DFT results

SG4 run on LaNiGe₂ (No. 166) finished: calculated Eg = 0.00 eV
MS0 run on Mg₃Cu₂In (No. 123) finished: volume = 17.5 Å³ per atom
r2SCAN meta-GGA run on Al₄P₃As (No. 156) finished: volume = 21.1 Å³ per atom
AM05 run on ferroelectric LiNbO3 (R3c) finished: volume = 10.6 Å³ per atom; vs lab value: volume 10.61 Å³/atom (293 K, diffraction)
PBEsol+SOC run on Cr₂PtAu₅ (No. 139) finished: density of electronic states g(E) within roughly 0.2 eV on either side of the Fermi level = 0.560 states/eV per atom, highest spin moment of any atom = 3.595 Bohr magnetons, magnitude of the largest atomic orbital magnetic moment = 0.025 Bohr magnetons
rVV10 run on SnSbTe₃ (No. 11) finished: E_f = -0.15 eV per atom
r2SCAN meta-GGA run on TaPt3 (P4/mmm) finished: e-ph resistivity at room temperature (I ∥ ab) = 8.954 micro-ohm cm, phonon-limited resistivity along the c axis at room temperature = 32.14 micro-ohm cm, electron-phonon coupling strength λ = 0.506, electron MFP at room temperature = 6.489 nm
DFT (PBEsol) run on Pd₂Si (No. 189) finished: E_f = -0.76 eV per atom; vs lab value: formation enthalpy -240 kJ/mol (298 K)
DFT-LDA run on TaRhPt₂ (No. 123) finished: density of electronic states g(E) within roughly 0.2 eV on either side of the Fermi level = 0.278 states/eV per atom, mean Fermi velocity ⟨vF⟩ = 3.472 10⁵ m/s
r2SCAN meta-GGA run on Ba₃Mg₂As₄ (No. 12), 1.5 GPa (remark: without LO-TO splitting) finished: ω_max(Γ) = 280 1/cm
MS-B86bl run on β-Sn (No. 141), +1.5% [100] uniaxial strain, lateral dimensions fixed finished: density of electronic states g(E) within roughly 0.2 eV on either side of the Fermi level = 0.475 states/eV per atom, mean Fermi velocity ⟨vF⟩ = 12.89 10⁵ m/s
DFT (PBEsol) run on GaAl₂N₃ (No. 21) finished: K0 = 198 GPa
DFT (PBEsol) run on ZrIr2Ni (P4/mmm) finished: density of electronic states g(E) within roughly 0.2 eV on either side of the Fermi level = 0.787 states/eV per atom, mean Fermi velocity ⟨vF⟩ = 3.895 10⁵ m/s, arithmetic mean of the Voigt and Reuss shear moduli = 133.0 GPa, Young's modulus (Voigt–Reuss–Hill average) = 340.6 GPa, second-order elastic constant C11 = 398.8 GPa, second-order elastic constant C12 = 176.5 GPa
HSE12s run on Sc4PdAg3 (P4/mmm) finished: calculated Eg = 0.00 eV
DFT-LDA run on Ca2BiBr (R-3m), +1% uniaxial strain along [0001] finished: elastic strain energy = 0.286 meV per atom, uniaxial stress (tension positive) = 0.306 GPa
DFT (PBEsol) run on Pb₂Sn₂SeTe₃ (No. 160), biaxial ε∥ = +0.5%, (0001) plane (remark: without LO-TO splitting) finished: ω_max(Γ) = 137 1/cm
WC run on BaSrTe₂ (No. 123), +2% [001] uniaxial strain finished: elastic strain energy = 4.063 meV per atom, uniaxial stress (tension positive) = 1.527 GPa
SevenNet-l3i5 (machine-learned potential) run on NbRh₂Hg (No. 139), biaxial ε∥ = +1%, (001) plane (remark: doubtful: it relaxed to a cell whose proportions differ from the given one's by over 8%; without LO-TO splitting) finished: ω_max(Γ) = 162 1/cm
HSE06 hybrid DFT run on MgHg₂Zn₂Te₅ (No. 160) finished: calculated lowest direct band-gap energy E_dir = 1.057 eV
HSE06 hybrid DFT run on SrCaAlNbO₆ (No. 216) finished: ρ = 4.972 g cm⁻³, nearest-neighbor distance averaged over all atoms = 2.068 Å, lattice constant a = 7.714 Å, mean nearest-neighbour (NN) distance of strontium for a coordination number of 12 = 2.728 Å, mean nearest-neighbour (NN) distance of calcium for a coordination number of 12 = 2.728 Å
r2SCAN meta-GGA run on MnPbO₃ (No. 148) finished: lowest optical phonon frequency at Γ (imaginary shown as negative) = 85.43 1/cm
DFT (PBEsol) run on CaPtH₂ (No. 166) (remark: doubtful) finished: static k value = 21.1
TASK run on YInS₂ (No. 166), lattice parameters set to ScInS₂ values finished: calculated lowest direct band-gap energy E_dir = 1.467 eV
MACE-MPA-0 (machine-learned potential) run on TaMo₆ (No. 166), biaxial ε∥ = +2%, (0001) plane finished: elastic strain energy = 13.94 meV per atom, mean in-plane normal stress in the tension-positive convention = 6.894 GPa
r2SCAN meta-GGA run on Na₂Be₂AsP (No. 74) finished: mean nearest-neighbour (NN) distance of arsenic for a coordination number of 4 = 2.362 Å
SevenNet-l3i5 (machine-learned potential) run on Li2Ca2SbBi (P-6m2) finished: lowest optical phonon frequency at Γ (imaginary shown as negative) = -158.7 1/cm
HSE06 hybrid DFT run on Au₂InSnBiSb (No. 115) finished: density of electronic states g(E) within roughly 0.4 eV on either side of the Fermi level = 0.382 states/eV per atom, energy relative to the composition-weighted average of Au₂InSn₂Sb and Au₂InBi₂Sb in their P4̄m2 forms = -0.984 meV per atom
SevenNet-0 (machine-learned potential) run on Sc2HfTe4 (Cmmm) finished: arithmetic mean of the Voigt and Reuss shear moduli = 22.85 GPa, Young's modulus (Voigt–Reuss–Hill average) = 55.44 GPa, νH = 0.213, longitudinal sound velocity vl (polycrystalline) = 3.081 km s⁻¹, transverse elastic wave velocity in the polycrystal = 1.860 km s⁻¹, Debye temperature from elastic constants = 201.7 K
PET-OMat-S (machine-learned potential) run on ScHfMo₄ (No. 216) finished: longitudinal sound velocity vl (polycrystalline) = 5.171 km s⁻¹, transverse elastic wave velocity in the polycrystal = 2.382 km s⁻¹, Debye temperature from elastic constants = 304.2 K
mBJ run on BaMgC₂O₆ (No. 148) finished: calculated Eg = 6.88 eV
DFT (PBEsol) run on Mg₃Pt₆CoNi₂ (No. 12) finished: E_f = -0.42 eV per atom
vdW-DF3-opt2 run on Ta₂CTe₂ (No. 166) finished: density of electronic states g(E) within roughly 0.2 eV on either side of the Fermi level = 0.250 states/eV per atom